formula, space group, system, theory, remark, result, lab value
rhodochrosite (MnCO3), R-3c, -, vdW-DF-cx, -, isotropic shear modulus 45.0 GPa; isotropic Young's modulus 118 GPa; isotropic Poisson's ratio 0.313; elastic constant C11 207 GPa; elastic constant C12 88.6 GPa; elastic constant C13 70.0 GPa, "C11 224 GPa (Brillouin scattering), C12 93 GPa (Brillouin scattering), C13 76 GPa (Brillouin scattering)"
NH6AsO4, I-42d, on the r2SCAN+D4 structure, DFT-r2SCAN, -, electronic permittivity 2.49, -
cubic trivanadium silicide, -, -, r²SCAN+D4, -, net magnetic moment 0.19 μB per atom, -
orthorhombic palladium disulfide, -, -, SCAN, -, formation energy -0.35 eV per atom, "formation enthalpy -78.21 kJ/mol (298 K, experimental value quoted from the compilation of Kubaschewski et al.)"
calcite-type gallium borate, -, -, B3LYP, -, lattice constant a 4.599 Å; lattice constant c 14.391 Å, "a = 4.566, c = 14.176 Å (single crystal, 100 K, single-crystal X-ray diffraction)"
cubic europium difluoride, -, -, r²SCANh, without LO-TO splitting, highest zone-center phonon frequency 288 cm⁻¹, -
tetragonal magnesium fluoride, -, -, OFR2, -, isotropic shear modulus 52.0 GPa; isotropic Young's modulus 134 GPa; isotropic Poisson's ratio 0.287; elastic constant C11 138 GPa; elastic constant C12 97.5 GPa; elastic constant C13 67.6 GPa, "shear modulus 54.31 GPa (rutile, single crystal, 298 K, Hill average from single-crystal constants, ultrasonic pulse), Young's modulus 138.5 GPa (tetragonal), Poisson's ratio 0.27 (polycrystal, hot pressed), C11 140.8 GPa (single crystal, 300 K), C12 88 GPa (single crystal), C13 62 GPa (single crystal)"
cubic lithium iodide, Fm3̄m, -, DFT-PBE, -, calculated band gap 4.25 eV, band gap 6.1 eV (NaCl structure)
AlSb, F-43m, -, vdW-DF-cx, -, isotropic shear modulus 29.1 GPa; isotropic Young's modulus 73.9 GPa; isotropic Poisson's ratio 0.271; elastic constant C11 80.4 GPa; elastic constant C12 40.6 GPa; elastic constant C13 40.6 GPa, "shear modulus 31.1 GPa (zincblende, isotropic polycrystal average), Young's modulus 79.4 GPa (zincblende, isotropic polycrystal average), Poisson's ratio 0.268 (isotropic average of measured elastic constants), C11 89.4 GPa (300 K), C12 44.27 GPa (single crystal, 300 K)"
tetragonal BaMn₂Sb₂, I4/mmm, -, r²SCAN+rVV10, -, volume 27.6 Å³ per atom, -
tetragonal Na₂Ti₂As₂O, I4/mmm, -, optB86b-vdW, -, volume 17.8 Å³ per atom, -
CeIn3, Pm-3m, -, DFT-PBEsol, in its own antiferromagnetic order, net magnetic moment 0.00 μB per atom, -
c-boron arsenide, -, -, r²SCAN+D4, -, elastic constant C33 294 GPa; elastic constant C44 160 GPa; elastic constant C66 160 GPa, "C44 149 GPa (zinc blende, single crystal, 300 K, picosecond ultrasonics with literature bulk modulus)"
gamma-copper iodide, -, after r2SCAN+rVV10 structural relaxation, LC-ωPBE, -, calculated least direct gap 7.38 eV, "band gap 3.06 eV (sphalerite, 298 K)"
olivine cobalt(II) orthosilicate, -, -, r²SCAN0, -, bulk modulus 158 GPa, "bulk modulus 147.1 GPa (298 K, isothermal)"
FeB-type manganese monoboride, -, -, BLYP, -, net magnetic moment 0.95 μB per atom, saturation moment per atom 0.96 μB (extrapolated to 0 K)
CaF2-type cobalt disilicide, -, -, OFR2, -, formation energy -0.47 eV per atom, formation enthalpy -24.6 kcal/mol (298 K)
orthorhombic tantalum nickel sulfide, Cmcm, -, HSE06+D3, -, lattice constant a 3.376 Å; lattice constant b 11.721 Å; lattice constant c 14.943 Å, "a = 3.415, b = 12.146, c = 15.097 Å (orthorhombic, earlier experimental structure determination, on the paper's own axes)"
corundum-type rhodium sesquioxide, -, -, PBE+D3, -, formation energy -0.67 eV per atom, Rh2O3 (phase not stated): formation enthalpy -91.5 kcal/mol (298 K)
beta-caesium sulfate, -, -, BLYP, the highest of several in any direction, LO phonon at Γ 1066 cm⁻¹, -
orthorhombic cobalt monoboride, Pnma, -, r²SCAN-L, -, lattice constant a 5.176 Å; lattice constant b 3.051 Å; lattice constant c 3.898 Å, "a = 5.243, b = 3.037, c = 3.948 Å (diffraction, on the paper's own axes)"
cubic trinickel tetrasulfide, Fd3̄m, -, DFT (LDA), -, lattice constant a 9.221 Å, a = 9.48 Å
chalcopyrite CdGeAs2, I-42d, -, vdW-DF3-opt2, -, isotropic shear modulus 27.2 GPa; isotropic Young's modulus 70.2 GPa; isotropic Poisson's ratio 0.291; elastic constant C11 82.6 GPa; elastic constant C12 43.1 GPa; elastic constant C13 44.7 GPa, "shear modulus 29.5 GPa, Young's modulus 76.2 GPa, Poisson's ratio 0.315, C11 98 GPa (single crystal), C12 60.5 GPa (single crystal), C13 59.7 GPa (tetragonal, single crystal, 298 K)"
CrOCl, Pmmn, -, PBE+D3, -, bulk modulus 41 GPa, "bulk modulus 29 GPa (orthorhombic FeOCl-type layered ambient phase, single crystal, single-crystal x-ray diffraction in diamond anvil cell)"